Simulation summary

According to PET-OMat-S+D3(BJ) (machine-learned potential), GeTe2 in Fdd2 (+3% biaxial strain in the (001) plane) (remark: without LO-TO splitting) has a highest phonon wavenumber at q = 0 (without LO–TO splitting) of 245 cm^-1.
At the vdW-DF3-opt2 level, F6 Mg2 Sr1 in P$\bar{3}$1m (remark: without LO-TO splitting) shows a highest phonon wavenumber at q = 0 (without LO–TO splitting) of 459 cm^-1.
At the DFT-r2SCAN level, Ga5 In1 N6 in P3m1 shows a theoretical density of 6.291 g/cm^3, a mean NN distance of 1.953 angstrom, a lattice parameter a of 3.235 angstrom, a c-axis lattice parameter of 15.95 angstrom and an average distance from the N site to its 4 nearest neighbors of 1.987 angstrom.
According to DFT-r2SCAN, Au1 Cs1 Mg1 Te2 in Cmme has an effective mass of electrons of 0.40 mₑ.
According to r2SCAN+D3(BJ), KHCl2 in R-3m has a static dielectric constant of 8.2.
According to DFT (LDA), ordered Hg$_{0.8}$Zn$_{0.2}$S$_{0.8}$Te$_{0.2}$ in Imm2 has a formation energy from the elements of -0.34 eV atom⁻¹.
At the DFT-HSE06 level, Al3 As4 B1 Ga2 N2 in Cm (remark: doubtful: the cell and its end members may not have kept one structure) shows a ΔH$_{mix}$ relative to GaB$_{2}$NAs$_{2}$ (P3m1) and GaAl$_{2}$NAs$_{2}$ (P3m1) of 71.06 meV/atom.
According to DFT (LDA), Al1 Fe4 Ge2 V1 in R$\bar{3}$m (remark: doubtful: the gap is so narrow that the bands may be crossed or inverted) has a theoretical direct band gap of 0.063 eV.
According to PET-OMAD-S (machine-learned potential), Ca1 Mg3 in Fm$\bar{3}$m has an aggregate compressional wave velocity V$_{P}$ of 5.236 km s⁻¹, a transverse wave speed c$_{T}$ in a polycrystalline solid of 2.893 km s⁻¹ and a Debye characteristic temperature from elastic data of 326.9 K.
According to DFT-PBEsol, Cs1 In1 Se2 in C2/c has a static dielectric constant of 9.7.
At the DFT-r2SCAN level, Cd1 Pb2 Sn2 Te5 in Imm2 shows a formation energy from the elements of -0.38 eV atom⁻¹.
According to rev-vdW-DF2, Sn1 V2 in I4/mmm (remark: without LO-TO splitting) has a highest phonon wavenumber at q = 0 (without LO–TO splitting) of 269 cm^-1.
At the GFN1-xTB (tight binding) level, ordered In$_{0.25}$Ga$_{0.75}$As in Pmm2 (biaxially strained by +1% in the (010) plane, cell otherwise fixed) shows an E(ε) − E(0) of 2.043 meV/atom and a half-trace of the in-plane stress tensor (compression negative) of 1.324 GPa.
At the DFT-r2SCAN level, BiS$_{2}$ (bismuth disulfide) in P$\bar{1}$ shows a theoretical band gap of 1.46 eV. Measurements on BiS2 (monoclinic high-pressure phase, C2/m) find a band gap of 1.1 eV (powder, UV-Vis-NIR spectroscopy).
At the PET-MAD-S 1.6 (machine-learned potential) level, Cd1 K1 Li1 O2 in P3m1 shows an elastic stiffness coefficient c$_{44}$ of 33.46 GPa, a Poisson's ratio ν$_{H}$ in the Hill approximation of 0.286, an aggregate compressional wave velocity V$_{P}$ of 4.941 km s⁻¹, a transverse wave speed c$_{T}$ in a polycrystalline solid of 2.705 km s⁻¹ and a Debye characteristic temperature from elastic data of 368.6 K.
At the DFT-PBEsol level, ordered CdS$_{0.5}$Se$_{0.5}$ in P$\bar{4}$m2 (biaxially strained by +4.5% in the (110) plane, cell otherwise fixed) shows a theoretical band gap of 0.40 eV.
According to TASK, InS (indium(II) sulfide) in Pnnm (-0.8% equibiaxial strain in (001)) (remark: doubtful: the result may owe much to the strain of another method's geometry) has a theoretical direct band gap of 2.697 eV. As measured, unstrained InS (Pnnm) has a smallest direct gap of 2.44 eV (single crystal, 300 K, optical measurements).
According to DFT-r2SCAN, Y3AgZn2 in P-3m1 has a bulk resistivity at room temperature of 44.8 μΩ cm.
At the DFT-r2SCAN level, Rh1 Sr2 Zn1 in Amm2 shows an atomic volume of 28.3 A^3/atom.
At the MS-PBEl level, Ga1 Pt1 V2 in P4/mmm shows an atomic volume of 13.9 A^3/atom.
At the DFT-PBEsol level, Fe5NiGa2 in I4/mmm (-2% biaxial strain in the (100) plane) (remark: without LO-TO splitting) shows a highest phonon wavenumber at q = 0 (without LO–TO splitting) of 338 cm^-1.
At the r2SCAN+rVV10 level, H6 In2 Ti1 in C2/m shows a mean first-shell distance at the H site of 1.865 angstrom.
According to PET-OMAD-S+D3(BJ) (machine-learned potential), ordered Na$_{0.5}$Li$_{0.5}$InTe$_{2}$ in I$\bar{4}$ has an atomic volume of 33.4 A^3/atom.
According to HISS, NaScO2 in R-3m (at 12 GPa) has an atomic volume of 14.8 A^3/atom.
At the vdW-DF-cx level, Al2 O9 Sr3 Ti1 in P$\bar{3}$m1 (+1% equibiaxial strain in (0001)) shows an electronic DOS in a window of about ±0.4 eV centered on the Fermi energy of 0.568 states/eV per atom.
According to evGW@r2SCAN, Ca3Sc4O9 in R-3 has a theoretical direct band gap of 6.501 eV.
At the DFT-HSE06 level, Hf1 Ta2 W3 in P$\bar{3}$m1 (constrained to the TiTa$_{2}$W$_{3}$ lattice) shows an electronic DOS in a window of about ±0.2 eV centered on the Fermi energy of 0.833 states/eV per atom.
According to DFT-PBEsol, B2 Nb4 Sn1 Te1 in P$\bar{6}$m2 ([11$\bar{2}$0] axis strained uniaxially by -1.2%) has a lowest ω$_{opt}$(Γ) (< 0 if imaginary) of 87.85 cm^-1.
According to rVV10, Al1 Co1 H2 O4 in Cm has an atomic volume of 8.3 A^3/atom.
At the DFT-r2SCAN level, S2 Sc2 Se1 in Immm shows a lowest ω$_{opt}$(Γ) (< 0 if imaginary) of 78.30 cm^-1.
According to DFT-HSE06, Cu1 Mo1 Nb1 Ti1 in F$\bar{4}$3m has an electronic DOS in a window of about ±0.2 eV centered on the Fermi energy of 0.758 states/eV per atom and an average Fermi velocity of 4.167 10⁵ m/s.
At the PET-OMAD-S (machine-learned potential) level, Al2 In2 N1 Sb3 in P$\bar{4}$m2 shows a formation energy from the elements of 0.08 eV atom⁻¹.